Sr3Au4Cu2 (C2/m) by r2SCAN → a-axis length 11.36 Å, cell parameter along the b axis 4.535 Å, cell parameter along the c axis 8.897 Å
Hf4MoC3N2 (R-3m) by r2SCAN → a-axis length 3.220 Å, cell parameter along the c axis 39.08 Å
hexagonal Ti5Si3, Bi_Si, sublattice concentration 1/18 by r2SCAN → a-axis length 7.484 Å, cell parameter along the c axis 5.139 Å, average of the 11 shortest interatomic distances from the doping site 2.842 Å, atomic volume change ΔΩ/Ω0 1.725 %
weberite-type Y3TaO7 (C2221) by r2SCAN → a-axis length 7.503 Å, cell parameter along the b axis 10.50 Å, cell parameter along the c axis 7.438 Å, theoretical density 6.344 g/cc, mean NN distance 2.094 Å, average bond length from Ta to its 6 closest atoms 1.981 Å; vs measured: a = 7.424, b = 10.476, c = 7.452 Å (diffraction, on the paper's own axes)